| crystal | space group | case | functional | remark | result | expt. |
|---|---|---|---|---|---|---|
| Zn3MgEu4Ge4 | Imm2, No. 44 | - | r²SCAN | doubtful: it includes the strain energy of another functional's geometry | formation energy -0.63 eV atom⁻¹ | - |
| ZrSiSe4 | I41/a, No. 88 | - | GGA-PBEsol | - | D(E) averaged from about 0.4 eV below to about 0.4 eV above EF 0.198 states/eV per atom | - |
| Ga3AlSe3S | P3m1 | at 1.5 GPa | HSE06+D3(BJ) | - | absorption edge at α = 10 μm⁻¹ 3.609 eV; reflectivity R(λ = 589 nm) 22.33 %; refractive index n (λ = 589 nm) 2.792; extinction coefficient at 589 nm 0.000; refractive index n (λ = 193 nm) 2.464; extinction coefficient at 193 nm 2.407 | - |
| NbSr2N3 | C2/c, No. 15 | (001) in-plane biaxial strain of -1% | SevenNet-0+D3(BJ) (machine-learned potential) | - | strain energy per atom 1.426 meV atom⁻¹; average in-plane stress (σxx + σyy)/2 (tensile > 0) -1.333 GPa | - |
| SrHgGeSe4 | Ama2 | at 1 GPa | HSE06 | - | theoretical bandgap energy 2.03 eV | SrHgGeSe4 (Ama2) at ambient pressure: optical gap 2.42 eV (at an unstated temperature) |
| AgCoTa | Cmcm, No. 63 | uniaxial strain ε = +0.8% along [010] | r²SCAN | - | cell length a 2.938 Å; cell parameter along the b axis 16.10 Å; c-axis length 3.901 Å; ρ 12.52 g cm⁻³; average nearest-neighbor distance ⟨dNN⟩ 2.520 Å; minimum distance from Ag to its nearest neighbors 2.565 Å | - |
| Hf7TaN4 | P3m1, No. 156 | (0001) in-plane biaxial strain of +0.8% | GGA-PBEsol | - | D(E) averaged from about 0.4 eV below to about 0.4 eV above EF 0.594 states/eV per atom; strain energy per atom 2.307 meV atom⁻¹; average in-plane stress (σxx + σyy)/2 (tensile > 0) 3.123 GPa | - |
| YOs2Ge2 | I4/mmm | - | HSE06 | - | average volume per atom 17.7 A^3/atom | - |